DFT results

As measured, KSbP2S6 (P21) has a volume of 24.63 Å³/atom (293 K, diffraction). At the r²SCAN+rVV10 level, KSbP2S6 [P21] shows a volume of 24.0 Å^3/atom.
At the r2SCAN level, Ga₃AsO₁₂P₂ [I4̄] shows a volume of 15.3 Å^3/atom.
When SnHg2Se4 (I-4) is measured, the volume is 27.55 Å³/atom (diffraction). According to HSE06, defect chalcopyrite SnHg₂Se₄ has a volume of 29.2 Å^3/atom.
According to r2SCAN, NaCu3Te2 [C2/m] has a volume of 21.7 Å^3/atom.
Measurements on K4OBr2 (I4/mmm) find a volume of 31.25 Å³/atom (diffraction). According to vdW-DF-cx, anti-K2NiF4-type K₄OBr₂ has a volume of 31.1 Å^3/atom.
As measured, HgS (P3221) has a volume of 23.55 Å³/atom (diffraction). According to r2SCAN, cinnabar (mercuric sulfide) has a volume of 25.3 Å^3/atom.
In experiments on InPS4 (I-4), the volume is 23.87 Å³/atom (diffraction). At the rev-vdW-DF2 level, InPS₄ [I4̄] shows a volume of 24.2 Å^3/atom.
At the PBE level, LaAuZnAsP [P3m1] shows a volume of 22.0 Å^3/atom.
Measurements on BiNaCs2F6 (Fm-3m) find a volume of 19.40 Å³/atom (diffraction). At the r2SCAN level, double perovskite BiNaCs₂F₆ shows a volume of 19.2 Å^3/atom.
Experiment gives PbNb2O6 (R3m) a volume of 13.62 Å³/atom (diffraction). According to r²SCAN+rVV10, lead niobate [P3̄1m] has a volume of 14.3 Å^3/atom.
According to r²SCAN+rVV10, Ba2Au [R-3m] has a volume of 48.5 Å^3/atom.
As measured, AgO (C2/c) has a volume of 13.33 Å³/atom (diffraction). At the r2SCAN level, AgO [P2/m] shows a volume of 13.8 Å^3/atom.
At the HSE06 level, GaYS₂ [R3̄m] shows a volume of 24.0 Å^3/atom.
According to r2SCAN, Al₃Fe₆Mn₃C₂ [P4/mmm] has a volume of 11.6 Å^3/atom.
According to r²SCAN+rVV10, TiWO₁₀P₂ [P4/n] has a volume of 11.2 Å^3/atom.
At the r2SCAN level, YBiO2Se [I4mm] shows a volume of 18.0 Å^3/atom.
At the r²SCAN+rVV10 level, NiLiN [P4/mmm] shows a volume of 10.7 Å^3/atom.
At the LDA level, BaMgPt [Pnma] shows a volume of 24.4 Å^3/atom.
At the r²SCAN+D4 level, Zr₂Se₃ [Immm] shows a volume of 22.9 Å^3/atom.
At the r2SCAN level, KSbO2 [C2/c] shows a volume of 18.9 Å^3/atom.
According to r2SCAN, Ni3HgInS2 [R-3m] has a volume of 16.3 Å^3/atom.
According to HSE06+D3, Zn₄NaAsTe₃ [P6₃mc] has a volume of 24.6 Å^3/atom.
According to r2SCAN, Pt₄CsGe₄ [I4/m] has a volume of 20.6 Å^3/atom.
At the r2SCAN level, samarium orthoantimonate [P2₁/c] shows a volume of 13.0 Å^3/atom.
Experimentally, HgIn2S4 (Fd-3m) has a volume of 22.57 Å³/atom (diffraction). At the HSE06 level, mercury thioindate [I4̄] shows a volume of 26.5 Å^3/atom.
According to r2SCAN, Pb₂NaSbS₄ [Fmm2] has a volume of 25.8 Å^3/atom.
At the PBEsol level, Al₃Rh₂P [P4̄m2] shows a volume of 15.8 Å^3/atom.
At the r²SCAN+rVV10 level, PdTeBr2 [P-1] shows a volume of 26.8 Å^3/atom.
According to HSE06+D3, Rb₂NO₂Cl [Cm] has a volume of 25.5 Å^3/atom.
According to r2SCAN, barium orthotellurate [P2₁/c] has a volume of 16.5 Å^3/atom.
According to r2SCAN, BiRhBa₈ [R3̄] has a volume of 55.6 Å^3/atom.
According to r²SCAN+D3, BeCH₄I₂ [Ama2] has a volume of 19.1 Å^3/atom.